First-principles data

In experiments on Cr (Im-3m), the volume is 11.99 Å³/atom (diffraction). We ran MEAM (force field) on bcc Cr and found that its volume per atom is 12.0 Å3/atom.
Experimentally, LaZn (Pm-3m) has a volume of 26.37 Å³/atom (diffraction). We ran r²SCAN+rVV10 on LaZn [Pm-3m] and found that its volume per atom is 26.0 Å3/atom.